Calculated properties

| crystal | space group | case | theory | remark | result | lab value |
|---|---|---|---|---|---|---|
| La<sub>5</sub>Ga<sub>2</sub> | Ibam | - | DFT-HSE06 | doubtful: it includes the strain energy of another functional's geometry | E<sub>form</sub> -0.38 eV/atom | - |
| RhCoCu2Al6 | P3m1 | Hg substituting for Al (next to 6 Al, 1 Co, 1 Cu and 3 Rh), 1 in 18 | WC | - | density of states N(E) averaged over approximately E<sub>F</sub> ± 0.4 eV 0.384 states/eV per atom | - |
| NaYTl2Cl6 | R-3 | (10-10) surface, 8.7 Å film | DFT-r2SCAN | - | CBM depth below vacuum 2.62 eV | - |
| Ca<sub>2</sub>AgIn<sub>5</sub> | I4/mmm | neutral vacant In site (VIn) (next to 4 Ca and 8 In), 32-atom host supercell | DFT-PBEsol | - | density of states N(E) averaged over approximately E<sub>F</sub> ± 0.4 eV 0.504 states/eV per atom | - |
| Ti<sub>2</sub>V<sub>2</sub>Mn | I4/mmm | - | HISS | - | density of states N(E) averaged over approximately E<sub>F</sub> ± 0.2 eV 0.475 states/eV per atom | - |
| AgHgSI | Pmma | - | BEEF-vdW | - | cell volume per atom 32.0 Å^3/atom | volume 29.06 Å³/atom (diffraction) |
| CoPdNi<sub>4</sub> | P4mm | - | DFT-PBEsol | - | v<sub>t</sub> (polycrystal) 3.217 km/s; Debye temperature from elastic constants 478.5 K | - |
| TaCr2 | Fd-3m | Ir substituting for Cr, 1 in 16 | DFT-HSE06 | - | density of states N(E) averaged over approximately E<sub>F</sub> ± 0.4 eV 0.718 states/eV per atom | - |
| Rh<sub>2</sub>CoCu<sub>2</sub>Al<sub>5</sub> | Amm2 | (010) surface plane, t<sub>film</sub> = 6.3 Å | EV93 | - | total magnetic moment per atom 0.01 μ_B/atom | - |
| Pt<sub>5</sub>PdTe<sub>12</sub> | C2/m | neutral vacant Pt site (VPt) (site 2 of 3), 36-atom host supercell | rVV10 | - | density of states N(E) averaged over approximately E<sub>F</sub> ± 0.4 eV 0.457 states/eV per atom | - |
| In<sub>2</sub>TeSe | P-3m1 | nanosheet, 1 monolayer | HSEsol | - | theoretical band gap E<sub>g</sub> 1.83 eV | - |
| IrNiSi | P4/nmm | - | PBEsol+DMFT | - | highest long-lived on-site d-electron moment in the paramagnetic (PM) phase 0.090 Bohr magnetons; highest instantaneous on-site magnetic moment of the d electrons 0.985 Bohr magnetons; QP mass enhancement 1.147 | - |